First-principles data

compound  symmetry  system  experimental value  theory  remark  result
Al2S3  R-3c  -  Al2S3 (P61): formation enthalpy = -724 kJ/mol (single crystal, 298 K)  DFT-r2SCAN  -  formation energy from the elements -1.23 eV per atom
ZrTaC₂  No. 166  (112̄0) surface plane, d_slab = 6.4 Å  -  DFT-PBE  doubtful: it includes the strain energy of another functional's geometry  surface energy 3.31 J/m2
SnSi₃GeC₃  No. 8  -  -  GFN1-xTB (tight binding)  -  mean atomic volume 14.5 Å^3/atom
GeP  -  2D form  -  DFT-PBEsol  -  unit-cell parameter a 3.616 angstrom; cell length b 21.17 angstrom; distance between the outermost atomic planes 4.958 angstrom
ordered Hf₀.₅Ti₀.₅Si  No. 26  (0 1 0) surface plane, d_slab = 5.1 Å  -  RPBE  -  WF 3.77 eV
Ru2Al3  I4/mmm  Sn substituting for Al (next to 6 Al and 8 Ru), 1 in 15  -  MACE-MPA-0 (machine-learned potential)  -  energy of substitution 1.29 eV
orthorhombic Ag2SO4  Fddd  (001) surface, 15.3 Å film  Ag2SO4 (Fddd): optical gap = 3.86 eV (at room temperature, by diffuse reflectance, on a polycrystalline sample)  HSE06@PBE  -  calculated E_gap 2.92 eV
Li₃LaBi₂  No. 164  (101̄0) surface plane, d_slab = 16.2 Å  -  DFT-PBEsol  -  electron affinity (EA) 3.66 eV
ordered InTe₀.₅Se₀.₅  No. 160  2D form, N = 2 layers  -  DFT-r2SCAN  doubtful  electron affinity (EA) 4.15 eV
MoSiC₂  No. 156  -  -  DFT-PBE  -  formation energy from the elements 0.18 eV per atom
ordered SnS₁.₅Se₀.₅  No. 2  neutral S antisite on the Sn site (S_Sn) (site 3 of 3), 24-atom simulation cell, with respect to the elemental phases  -  DFT (LDA)  doubtful  defect formation enthalpy ΔHf 2.35 eV
SnGeSi₆O₁₆  No. 71  -  -  DFT-PBEsol  -  formation energy from the elements -2.50 eV per atom
WMo₂  No. 69  (0 0 1) surface plane, d_slab = 20.2 Å  -  EAM (force field)  -  surface energy 2.06 J/m2
GaAl3N4  Cm  (010) surface, 4.7 Å film  -  DFT-PBEsol  -  surface energy 2.37 J/m2
β-Cu₂P₂O₇  -  (1 1 0) surface plane, d_slab = 15.6 Å  -  DFT-PBE  doubtful  electronic density of states near the Fermi level (within about 0.2 eV) 0.115 states/eV per atom; DOS spin polarization near EF -13.87 %
body-centered cubic Mo  -  Ni substitutional (Ni_Mo), sublattice concentration 1/32  -  MACE-MPA-0 (machine-learned potential)  -  energy of substitution 0.85 eV
TiSiO₄  No. 65  (1 0 0) surface plane, d_slab = 15.7 Å  -  HSEsol  -  valence band maximum below the vacuum level 8.75 eV
TaMo₃  No. 225  -  -  PET-MAD-S 1.6 (machine-learned potential)  -  mean atomic volume 16.2 Å^3/atom
Sc₄CN₃  No. 221  -  -  DFT-PBE  -  longitudinal sound speed in the polycrystalline material 9.399 km/s; vt (polycrystal) 5.687 km/s; ΘD (elastic) 822.0 K
HfTi₃C₂N₂  No. 6  -  -  DFT-r2SCAN  -  electronic density of states near the Fermi level (within about 0.4 eV) 0.295 states/eV per atom
Hf₂ZrCN₂  No. 6  -  -  DFT-r2SCAN  -  mass per unit volume 11.25 g/cm^3; mean distance to the closest neighbouring atom 2.271 angstrom; unit-cell parameter a 5.617 angstrom; cell length b 3.238 angstrom; c-axis lattice parameter 7.925 angstrom; cell angle beta (conventional cell) 90.01 deg
FeCu₅PtNi  No. 38  -  -  EAM (force field)  -  shear modulus (VRH average) 51.96 GPa; aggregate Young's modulus Y (VRH) 138.4 GPa; largest normal-mode wavenumber at the simulation cell's Brillouin-zone center 279.6 cm-1; Fe₆PtNi–Cu₆PtNi mixing energy (P6̄m2 endmembers as reference) 4.223 meV atom⁻¹; Hill-averaged Poisson ratio 0.332; longitudinal sound speed in the polycrystalline material 4.307 km/s
ZrMoIr₂Si₂  No. 26  -  -  DFT-PBEsol  -  mean atomic volume 14.8 Å^3/atom
LiScNCl  No. 160  -  -  revPBE  -  calculated E_gap 3.60 eV
trigonal SbI₃  -  -  band gap = 2.1 eV (single crystal, 295 K, optical absorption)  DFT-HSE06  -  calculated E_gap 2.56 eV
ZrVC₂  No. 166  (101̄0) surface plane, d_slab = 3.6 Å  -  DFT-PBE  -  electronic density of states near the Fermi level (within about 0.2 eV) 0.382 states/eV per atom
NiAgCu₄  No. 8  -  -  RPBE  -  electronic density of states near the Fermi level (within about 0.2 eV) 0.433 states/eV per atom
In2AsN  P4/mmm  -  -  TPSS  doubtful: it includes the strain energy of another functional's geometry  InN–InAs mixing energy (Fm3̄m endmembers as reference) 430.5 meV atom⁻¹
ordered Ga₀.₂Al₀.₈Sb  No. 8  neutral native Ga interstitial (Gaᵢ), 30-atom supercell  -  DFT-PBE  -  maximum host-atom displacement Δr_max 0.086 angstrom
ordered Hf₀.₅Zr₀.₅Si  No. 26  -  -  DFT-PBE  -  formation energy from the elements -0.88 eV per atom
ordered GaAs₀.₂Sb₀.₈  No. 44  -  -  WC  doubtful: it includes the strain energy of another functional's geometry  formation energy from the elements -0.14 eV per atom
ordered GaSe₀.₅S₀.₅  No. 160  2D form, 1L nanosheet  -  PBE0@PBE  doubtful  valence band maximum below the vacuum level 6.80 eV